First-principles data

HgMg3S2Se2 in P3m1, -2% biaxial strain in the (11-20) plane by MACE-MPA-0 (machine-learned potential) → average volume per atom 25.7 Å³/atom
In2AlP2Bi in P3m1, No. 156 by PBE → average volume per atom 28.3 Å³/atom
NaCl-type AlAs by revPBE+D3(BJ) → average volume per atom 17.4 Å³/atom; vs observed: AlAs (F-43m): volume 22.67 Å³/atom (diffraction)
WSnO5 in Pm, No. 6, pressure: 5 GPa by PET-OMat-S (machine-learned potential) → average volume per atom 12.9 Å³/atom
NiIrGeSi in Pmc21, No. 26, ε_[010] = -1%, uniaxial by PET-OMAD-S (machine-learned potential) → average volume per atom 13.6 Å³/atom
In3Au3N2Sb2 in P4mm, No. 99 by PBE → average volume per atom 21.6 Å³/atom
zinc-blende CdTe in F-43m by WC → average volume per atom 33.9 Å³/atom; vs observed: volume 34.01 Å³/atom (diffraction)
Al2In2YN5 in Cm, No. 8 by PBE → average volume per atom 14.0 Å³/atom
SnZnCdO4 in Imma, No. 74, ε_[100] = -1.5%, uniaxial by MACE-MPA-0 (machine-learned potential) → average volume per atom 13.2 Å³/atom
ilmenite BiNaO3 by PBEsol → average volume per atom 14.5 Å³/atom; vs observed: volume 14.30 Å³/atom (diffraction)
ordered AuGa0.5Al1.5 in Pmmm, No. 47, pressure: 9 GPa by PBE → average volume per atom 17.7 Å³/atom
W3Ta2CN4 in P-6m2, No. 187, -1% biaxial strain parallel to (11-20) by PBEsol → average volume per atom 10.3 Å³/atom
ordered Hg0.5Zn0.5S in P3m1, No. 156, -1% biaxial strain parallel to (11-20) by Stillinger-Weber (force field) → average volume per atom 22.1 Å³/atom
VScAs2I2 in Cm, No. 8 by PBE+D3(BJ) → average volume per atom 27.3 Å³/atom
ordered W0.5Mo0.5N in Imm2, No. 44, ε_[010] = +1%, uniaxial by MACE-MPA-0 (machine-learned potential) → average volume per atom 10.0 Å³/atom
AlCu in P-6m2, -1% uniaxial strain along [1-100] by AM05 → average volume per atom 13.2 Å³/atom; vs observed: unstrained AlCu (C2/m): volume 14.03 Å³/atom (diffraction)
PbAl2SrO6 in R32, No. 155 by MACE-MPA-0 (machine-learned potential) → average volume per atom 11.1 Å³/atom
Si5Ge2Sn3 in R3m, at 6 GPa by PET-OMat-S (machine-learned potential) → average volume per atom 23.1 Å³/atom
Al4CuRu in P4/mmm, No. 123 by r²SCAN → average volume per atom 16.4 Å³/atom
AgH4InO4 in P2/m, No. 10 by PBE+D3(BJ) → average volume per atom 10.2 Å³/atom
LiSiNO in Pca21, No. 29, ε_[010] = -3.6%, uniaxial by r2SCAN+D3(BJ)-ATM → average volume per atom 9.4 Å³/atom
Zn3As2S2Cl8 in C2/m, No. 12, pressure: 2 GPa by PBEsol → average volume per atom 20.9 Å³/atom
NbLiCl6 in R-3, No. 148 by SevenNet-l3i5 (machine-learned potential) → average volume per atom 26.0 Å³/atom
TiSi2O6 in C2, No. 5 by CHGNet 0.3.0 (machine-learned potential) → average volume per atom 16.0 Å³/atom